According to r2SCAN, Ge2SeS3 (C2) has an atomic volume of 25.3 Å3/atom.

At the PBE level, orthorhombic MgSiN2 (Pna21) shows an atomic volume of 10.8 Å3/atom.

According to r2SCAN+U, MnF3 (C2/m) has an atomic volume of 14.2 Å3/atom. Experimentally, MnF3 (C2/c) has a volume of 12.55 Å³/atom (diffraction).

According to r2SCAN, Cs6NaSbTe (P-6) has an atomic volume of 61.4 Å3/atom.

At the r2SCAN level, Al5RhY3 (R-3m) shows an atomic volume of 19.5 Å3/atom.

At the r2SCAN level, FeCuS2 (Pmc21) shows an atomic volume of 18.0 Å3/atom. Measurements on FeCuS2 (I-42d) find a volume of 18.22 Å³/atom (diffraction).

At the r2SCAN level, MnTaGe (P-62m) shows an atomic volume of 14.9 Å3/atom.

According to PBE, Sr3BO3P (P63/mmc) has an atomic volume of 19.4 Å3/atom. In the lab, it shows a volume of 19.02 Å³/atom (diffraction).

At the PBEsol level, ReOs3Ir2O12 (P2/m) shows an atomic volume of 10.6 Å3/atom.

At the r2SCAN level, NaLi2AlF6 (R3) shows an atomic volume of 10.2 Å3/atom.

According to r2SCAN+U, Mn4LiO8 (Pm) has an atomic volume of 10.0 Å3/atom. As measured, Mn4LiO8 (P213) has a volume of 10.42 Å³/atom (293 K, diffraction).

At the HSE06 level, Hf2Rb2O5 (C2/m) shows an atomic volume of 19.3 Å3/atom.

According to r2SCAN+rVV10, AlScCs2S4 (I-4) has an atomic volume of 30.6 Å3/atom.

At the r2SCAN+U level, Mn2O3 (Fdd2) shows an atomic volume of 10.1 Å3/atom. Experiment gives Mn2O3 (Ia-3) a volume of 10.44 Å³/atom (diffraction).

According to r2SCAN+rVV10, SnS2 (I-42d) has an atomic volume of 27.1 Å3/atom.

At the r2SCAN level, Al2Au2Eu (P4/nmm) shows an atomic volume of 20.6 Å3/atom.